Simulation summary

neptunium ruthenium silicide NpRu2Si2 (#139) | PBEsol | volume: 16.1 Å3/atom; vs experiment: volume = 16.33 Å³/atom (diffraction)
calcium zinc phosphide CaZnP (#12), (001) slab, 12.5 Å thick film | PBEsol+D3(BJ) | E_vac − E_CBM: 2.22 eV
calcium titanium nitride CaTiN2 (#59) | HISS | calculated bandgap: 2.53 eV
B1 cadmium oxide, S-on-O substitution (S_O), 1 out of 16 | HSE06 | average DOS within approximately ±0.4 eV of the Fermi level: 0.011 states/eV per atom
Ti-Ag-Au compound Ti4Ag3Au5 (#44) | PBEsol | heat of formation: -0.22 eV atom⁻¹
Fe-Cu-Al-In compound Fe2Cu4AlIn7 (#5) | PET-OMat-S (machine-learned potential) | Hill shear modulus: 24.20 GPa | VRH-averaged elastic modulus E: 65.11 GPa | highest Γ-point phonon frequency of the simulation cell: 306.7 cm-1 | formation energy referenced to the I4/mmm phases of FeCu2Al4 and FeCu2In4: 13.57 meV atom⁻¹ | Poisson's ratio (Hill): 0.345 | polycrystalline longitudinal sound velocity: 3.616 km/s
IrBiO4 (P21/c), (001) surface, 3.7 Å film | r2SCAN | E_vac − E_CBM: 4.66 eV
Heusler TiCo2Sn (Fm-3m), Mo substituting for Ti, 25% Mo | PBEsol | average DOS within approximately ±0.4 eV of the Fermi level: 0.853 states/eV per atom | electron spin polarization in an energy window around EF: -21.27 % | total spin magnetic moment of the cell: 8.997 μB | largest local magnetic moment (spin contribution): 1.022 μB
CaGa4 (P-1), neutral Ga vacancy (site 1 of 2), 25-atom cell | r²SCAN+SOC | average DOS within approximately ±0.4 eV of the Fermi level: 0.250 states/eV per atom
HgZnLi2Fr2Se4 (#21) | PET-MAD-S 1.6 (machine-learned potential) | heat of formation: -1.13 eV atom⁻¹
yttrium scandium nitride YScN2 (#164), S-on-N substitution (S_N) (next to 6 Y), 1 out of 24 | r2SCAN | length of lattice vector a: 3.345 Å | lattice parameter c: 16.40 Å | average distance from the dopant site to its 6 nearest neighbors: 2.563 Å | relative change in mean atomic volume: 1.804 %
IrK2Cl2Br4 (#12) | WC | total magnetic moment per atom: 0.10 μB per atom
SiGe (Imm2), Sn substituting for Ge (next to 4 Si), 1 in 16 | PET-MAD-S 1.6 (machine-learned potential) | ΔE_sub: 0.53 eV
Ag-Cu-Sn compound AgCuSn (#216) | PET-MAD-S 1.6 (machine-learned potential) | incompressibility: 78 GPa
Ti3Sb (Pm-3n), Sn substituting for Sb, 1 in 8 | r2SCAN | average DOS within approximately ±0.4 eV of the Fermi level: 1.401 states/eV per atom
Zn3BeS2Se2 (#160), (11-20) slab, 5.7 Å thick film | HSE06 | surface energy γ: 0.44 J m⁻²